Calculations on the (110) surface of molybdenum (Mo) (No. 229) (11.2 Å film) with PBE yield a workfunction of 4.49 eV. Experimentally, it has a work function of 4.95 eV ((110) face). Calculations on the (10-10) surface of Ta2V3Si (P63/mmc) (4.2 Å film) with PBEsol yield a workfunction of 4.44 eV. With PBE, we obtain for the (112̄0) surface of CNbTa (No. 156) (7.8 Å film) a workfunction of 3.50 eV. With PBEsol, we obtain for the (010) surface of Hf2CN (Pmmn) (4.5 Å film) a workfunction of 2.52 eV. With PBEsol, we obtain for the (0001) surface of karelianite (vanadium trioxide) (4.7 Å film) a workfunction of 3.23 eV. Measurements on V2O3 (R-3c) find a work function of 4.9 eV (average for clean surface). With PBEsol, we obtain for the (001) surface of Co₂GeSi (No. 4) (4.5 Å film) a workfunction of 4.69 eV. With r2SCAN, we obtain for a (001)-oriented slab of CuTi (about 12 Å thick) a workfunction of 4.18 eV. With PBEsol, we obtain for the (010) surface of Ru2PtNi (Cm) (4.0 Å film) a workfunction of 4.83 eV. Calculations on a (100)-oriented slab of AsNbSi (about 10 Å thick, with Sn for the outermost As) with r2SCAN yield a workfunction of 4.42 eV. With PW91, we obtain for the (101̄0) surface of C₂CrTa (No. 166) (3.6 Å film) a workfunction of 4.03 eV. Calculations on the (101̄0) surface of Bi₂Li₃Y (No. 164) (4.0 Å film) with PBE yield a workfunction of 3.35 eV. With r2SCAN+D3(BJ), we obtain for an isolated sheet of HfSe₄W (No. 8) (1 layer) a workfunction of 5.76 eV. Calculations on the (100) surface of Al₅Cu (No. 65) (3.9 Å film) with PBEsol yield a workfunction of 4.43 eV. Calculations on the (010) surface of NaLiTi2O4 (C2/m) (5.8 Å film) with PBEsol yield a workfunction of 2.51 eV. With PBEsol, we obtain for the (110) surface of L10 NiPd (9.4 Å film) a workfunction of 5.09 eV. With PBEsol, we obtain for the (101̄1) surface of Fe₃Re (No. 194) (8.8 Å film) (remark: doubtful) a workfunction of 4.66 eV.